{"formula": "orthorhombic VScSi2", "sg": "Pmma", "xc": "MACE-MPA-0 (machine-learned potential)", "mean atomic volume [Å³ per atom]": 14.9}
{"formula": "tetragonal Ba2SbI", "sg": "P4/mmm", "case": "+0.8% (001) biaxial strain", "xc": "revPBE+D3(BJ)", "mean atomic volume [Å³ per atom]": 44.3}
{"formula": "Heusler LiAg2Sn", "sg": "Fm-3m", "xc": "PET-OMat-S (machine-learned potential)", "mean atomic volume [Å³ per atom]": 18.8, "measured": "volume = 17.90 Å³/atom (293 K, diffraction)"}
{"formula": "trigonal InGa2SbAs2", "sg": "P3m1", "xc": "PET-OMAD-S (machine-learned potential)", "mean atomic volume [Å³ per atom]": 26.4}
{"formula": "K2ScBO4", "sg": "F-43m", "xc": "r2SCAN+SOC", "mean atomic volume [Å³ per atom]": 15.1}
{"formula": "alpha-PbO2-type SnO2", "sg": "Pbcn", "xc": "rigid-ion Morse (force field)", "mean atomic volume [Å³ per atom]": 11.8, "measured": "SnO2 (P42/mnm): volume = 11.91 Å³/atom (diffraction)"}
{"formula": "rhombohedral Fe3Y", "sg": "R-3m", "case": "+1% (0001) biaxial strain", "xc": "PET-OMat-S (machine-learned potential)", "mean atomic volume [Å³ per atom]": 15.3}
{"formula": "hexagonal Cu2SSe", "sg": "P-6m2", "case": "under 3 GPa", "xc": "SevenNet-0 (machine-learned potential)", "mean atomic volume [Å³ per atom]": 18.1}
{"formula": "γ-Ca2SiO4", "case": "-1% (100) biaxial strain", "xc": "PBEsol", "mean atomic volume [Å³ per atom]": 13.5, "measured": "unstrained Ca2SiO4 (Pnma): volume = 13.72 Å³/atom (diffraction)"}
{"formula": "GeSi3O8", "sg": "P321", "xc": "rigid-ion Morse (force field)", "mean atomic volume [Å³ per atom]": 17.6}
{"formula": "orthorhombic BiAuF4", "sg": "Cmmm", "xc": "PBEsol", "mean atomic volume [Å³ per atom]": 19.4}
{"formula": "kesterite-type SnZnCu2Se4", "xc": "PBE+D3(BJ)", "mean atomic volume [Å³ per atom]": 23.3, "measured": "SnZnCu2Se4 (I-42m): volume = 22.93 Å³/atom (diffraction)"}
{"formula": "rhombohedral ScSbSeTe2", "sg": "R3m", "xc": "vdW-DF-C09", "mean atomic volume [Å³ per atom]": 28.4}
{"formula": "RuCoGa2", "sg": "Fm-3m", "xc": "MS2", "mean atomic volume [Å³ per atom]": 12.6}
{"formula": "trigonal NbTaCN", "sg": "P3m1", "xc": "PBE", "mean atomic volume [Å³ per atom]": 11.0}
{"formula": "trigonal W2N", "sg": "P-31m", "case": "-1% (0001) biaxial strain", "xc": "PBE", "mean atomic volume [Å³ per atom]": 12.4}
{"formula": "tetragonal CuKH3", "sg": "I4/mcm", "case": "[110] axis strained uniaxially by -2.4%", "xc": "PET-OMat-S+D3(BJ) (machine-learned potential)", "mean atomic volume [Å³ per atom]": 11.0}
{"formula": "rhombohedral Al2PAs", "sg": "R3m", "case": "[0001] axis strained uniaxially by +0.5%", "xc": "PBEsol", "mean atomic volume [Å³ per atom]": 21.7}
{"formula": "CaZrIr6Si4", "sg": "P6/mmm", "xc": "MACE-MPA-0 (machine-learned potential)", "mean atomic volume [Å³ per atom]": 16.1}
{"formula": "cubic HgAuPd2", "sg": "Fm-3m", "xc": "r2SCAN", "mean atomic volume [Å³ per atom]": 17.0}
{"formula": "Ba2TiSnO6", "sg": "P4/mmm", "xc": "PBEsol", "mean atomic volume [Å³ per atom]": 13.4}
{"formula": "orthorhombic NbTi", "sg": "Cmmm", "case": "+2% (010) biaxial strain", "xc": "PET-MAD-S 1.6 (machine-learned potential)", "remark": "doubtful: it relaxed to a cell whose proportions differ from the given one's by over 8%", "mean atomic volume [Å³ per atom]": 17.9}
{"formula": "CaCu3Ti4O12", "sg": "Im-3", "case": "+1.5% biaxial strain in the (001) plane", "xc": "PBE", "mean atomic volume [Å³ per atom]": 10.6, "measured": "unstrained CaCu3Ti4O12 (Im-3): volume = 10.09 Å³/atom (diffraction)"}
{"formula": "orthorhombic Ti2ScKO6", "sg": "Amm2", "xc": "SevenNet-0+D3(BJ) (machine-learned potential)", "mean atomic volume [Å³ per atom]": 11.9}